Calculated properties

Crystal & Space group & System & Method & Remark & Result & observed \\
\hline
Nb$_{2}$PdTe$_{4}$ & C2/m & - & PET-MAD-S 1.6 (machine-learned potential) & - & lowest ω$_{opt}$(Γ) (< 0 if imaginary) 44.50 cm^-1 & - \\
MgHg$_{2}$SSe$_{2}$ & P3m1 & - & r2SCAN & - & lattice constant a 3.946 Å; lattice parameter c 9.749 Å; calculated density 7.773 g/cc; mean distance to the closest neighbouring atom 2.759 Å & - \\
Ce$_{2}$GeCl$_{2}$ & P$\bar{3}$m1 & under 6 GPa & rev-vdW-DF2 & - & lattice constant a 4.206 Å; lattice parameter c 7.906 Å; calculated density 5.811 g/cc; mean distance to the closest neighbouring atom 2.818 Å; min. Ge–1NN distance 2.917 Å; largest Ge–ligand distance in the first coordination shell 2.917 Å & - \\
Sr4MgTe5 & I4/mmm & - & AM05 & - & conduction-band effective mass 0.23 m0 & - \\
Hf$_{3}$NbC$_{3}$N & Amm2 & - & PBEsol+DMFT & - & computed bandgap 0.0 eV & - \\
SrCd$_{3}$Al$_{2}$ & P6/mmm & lattice fixed to that of SrAg$_{3}$Al$_{2}$ & HSE06 & - & bulk elastic modulus 82 GPa & - \\
VMnPd$_{6}$ & P4/mmm & - & MACE-MPA-0 (machine-learned potential) & without LO-TO splitting & highest Γ-point phonon frequency 209 cm^-1 & - \\
Cr$_{5}$Te$_{6}$Se$_{2}$ & C2/m & - & HSE06 & - & magnetic moment 1.1 Bohr magnetons per atom & - \\
InAl5P6 & C222 & -2.25% biaxial strain in the (001) plane, other dimensions held & HSE06@PBE & - & computed bandgap 2.2 eV & - \\
TiNb5NiPt & Pmm2 & -1.5% biaxial strain in the (100) plane & r2SCAN & - & lattice constant a 5.142 Å; lattice parameter b 5.037 Å; lattice parameter c 5.011 Å; calculated density 9.803 g/cc; mean distance to the closest neighbouring atom 2.574 Å; min. Pt–1NN distance 2.783 Å & - \\
Hf$_{3}$V$_{4}$N$_{7}$ & C2/m & - & r2SCAN & - & elastic Debye temperature θ$_{D}$ 592.8 K & - \\
RuIr$_{7}$ & Fm$\bar{3}$m & - & PET-OMat-S (machine-learned potential) & - & v$_{L}$ (polycrystal) 5.441 km/s; polycrystalline shear wave velocity 3.217 km/s; elastic Debye temperature θ$_{D}$ 436.1 K & - \\
Sb2SSeTe & C2/m & -2% biaxial strain in the (100) plane & r2SCAN+D3(BJ) & - & E(ε) − E(0) 7.003 meV atom⁻¹; mean biaxial stress (tension positive) -2.023 GPa & - \\
ordered In$_{0.5}$Al$_{0.25}$Ga$_{0.25}$Se & P1 & +1.6% equibiaxial strain in (010), other strain components zero & HSE06 & - & computed bandgap 0.8 eV & - \\
CaCuAs & I41md & - & rMS-RPBEl & - & computed bandgap 0.0 eV & - \\
GeAs$_{4}$STe$_{6}$ & P$\bar{3}$m1 & - & r2SCAN+rVV10 & - & lattice constant a 4.013 Å; lattice parameter c 23.06 Å; calculated density 6.043 g/cc; mean distance to the closest neighbouring atom 2.825 Å; min. Te–1NN distance 2.810 Å; largest Te–ligand distance in the first coordination shell 2.988 Å & - \\
Hf$_{3}$VS$_{4}$Se$_{4}$ & P$\bar{3}$m1 & - & r2SCAN & - & density of states within about 0.4 eV of the Fermi energy 0.200 states/eV per atom; DOS spin polarization near E$_{F}$ 71.23 %; max. atomic spin moment m$_{s}$ 1.406 Bohr magnetons & - \\
IrCuAl2 & Cmme & - & r2SCAN+rVV10 & - & volume 13 A^3/atom & - \\
wurtzite-stannite Cu$_{2}$CdGeS$_{4}$ & Pmn2$_{1}$ & under uniaxial strain of -0.8% in the [001] direction & r2SCAN & - & volume 20 A^3/atom & unstrained Cu2CdGeS4 (Pmn21): volume 19.85 Å³/atom (diffraction) \\
BaAl2PbO6 & R-3 & - & r2SCAN & - & conduction-band effective mass 0.51 m0 & - \\
LiTiRhSn & F-43m & - & PET-OMat-S (machine-learned potential) & - & v$_{L}$ (polycrystal) 5.318 km/s; polycrystalline shear wave velocity 2.831 km/s; elastic Debye temperature θ$_{D}$ 376.7 K & - \\
In6GaAs7 & R3 & - & HISS & - & conduction-band effective mass 0.05 m0 & - \\
Gd$_{3}$Si$_{7}$ & Cmmm & - & PBEsol & - & magnetic moment 2.1 Bohr magnetons per atom & - \\
Mg$_{4}$Pd$_{3}$Cd & R$\bar{3}$m & lattice fixed to that of Mg$_{4}$Pd$_{3}$Zn & LAK & - & density of states within about 0.2 eV of the Fermi energy 0.341 states/eV per atom & - \\